First-principles data

## tetragonal FeNiP (space group No. 129)
r2SCAN results
magnetic moment: 0.39 μ_B/atom

## Ru2C (space group Pnnm), on the lattice of Co2C
rMS-RPBEl results
N(E) within ~0.2 eV of EF: 0.795 states/eV per atom

## pyrite-type CdO2, ε_biax = -3.6% in the (110) plane
PBEsol results
theoretical band-gap energy: 1.24 eV

## tetragonal Pd5InP (space group No. 123), lattice fixed to that of Ni5InP
AM05 results
N(E) within ~0.2 eV of EF: 0.102 states/eV per atom

## B2Al2NP3 (space group C2)
SCAN results
remark: doubtful: it includes the strain energy of another functional's geometry
E_f: -0.50 eV per atom

## tetragonal VNi3 (space group No. 139), lattice fixed to that of TaNi3
r2SCAN results
magnetic moment: 0.00 μ_B/atom

## MgNi2Al (space group P4/mmm)
PBEsol results
N(E) within ~0.4 eV of EF: 0.499 states/eV per atom

## tetragonal BaIn2Ga2 (space group No. 139), ε_biax = +3.6% in the (110) plane
PET-MAD-S 1.6 (machine-learned potential) results
remark: without LO-TO splitting
highest Γ-point phonon frequency: 175 1/cm

## cubic YNbO4 (space group No. 216)
r2SCAN results
static dielectric constant: 4.0

## wurtzite CdTe (space group No. 186)
r2SCAN results
volume per atom: 35.3 Å³/atom
experiment: CdTe (F-43m): volume = 34.01 Å³/atom (diffraction)

## monoclinic ScSeF (space group No. 12), ε_biax = +1.5% in the (001) plane
MACE-MPA-0+D3(BJ) (machine-learned potential) results
lowest Γ-point phonon frequency excluding acoustic modes (imaginary reported as negative): 82.17 1/cm

## monoclinic Sr4Br7Cl (space group No. 6)
PET-OMAD-S+D3(BJ) (machine-learned potential) results
bulk modulus K: 24 GPa

## Al3B2P3As2 (space group R3m), -0.75% biaxial strain in the (0001) plane
PBEsol results
E_strained − E_unstrained: 1.232 meV atom⁻¹
direction-averaged in-plane stress σip (positive for tension): -1.508 GPa

## orthorhombic Rb2SnBrI3 (space group No. 71)
r²SCAN+D3(BJ)-ATM results
remark: doubtful
direction-averaged optical dielectric constant: 5.185
isotropically averaged refractive index n(λ → ∞): 2.277

## Rb4AuI3 (space group Cmmm), at 6 GPa
r2SCAN results
lowest Γ-point phonon frequency excluding acoustic modes (imaginary reported as negative): -29.43 1/cm
direction-averaged optical dielectric constant: 3.450
isotropically averaged refractive index n(λ → ∞): 1.857

## monoclinic Ca2SnSeS2 (space group No. 5)
LDA results
E_f: -1.66 eV per atom

## hexagonal MnB2 (space group No. 194)
r2SCAN results
magnetic moment: 0.62 μ_B/atom
experiment: MnB2 (AlB2 type, P6/mmm): saturation moment per atom = 0.0633 μB

## 3R-MoS2, 1 GPa
vdW-DF-cx results
lowest Γ-point phonon frequency excluding acoustic modes (imaginary reported as negative): 288.7 1/cm

## orthorhombic BaPtCdSn2 (space group No. 44)
PBEsol results
ΘD (elastic): 183.2 K

## In5N4P (space group R3m), -1.5% uniaxial strain along [0001]
PBEsol results
volume per atom: 17.1 Å³/atom

## tetragonal Ba2TlVO6 (space group No. 87), lattice fixed to that of Ba2TlNbO6
r2SCAN results
remark: doubtful
lowest Γ-point phonon frequency excluding acoustic modes (imaginary reported as negative): -111.7 1/cm

## Li2SiO3 (space group Cc)
SevenNet-l3i5 (machine-learned potential) results
bulk modulus K: 67 GPa

## monoclinic Lu2Ti2O7 (space group No. 12), +1.5% strain applied along the [001] axis
PET-OMat-S (machine-learned potential) results
remark: without LO-TO splitting
highest Γ-point phonon frequency: 828 1/cm

## BaLa2O3 (space group P-3m1)
AM05 results
N(E) within ~0.2 eV of EF: 0.348 states/eV per atom